IrVS4 (P2_1/c, monoclinic), at 5 GPa
functional: MACE-MPA-0 (machine-learned potential)
cell volume per atom: 15 Å^3/atom

LiKSe (P4/nmm, tetragonal), -0.8% uniaxial strain along [100]
functional: r2SCAN+D3(BJ)
cell volume per atom: 24 Å^3/atom
experiment: unstrained LiKSe (P4/nmm): volume = 24.62 Å³/atom (diffraction)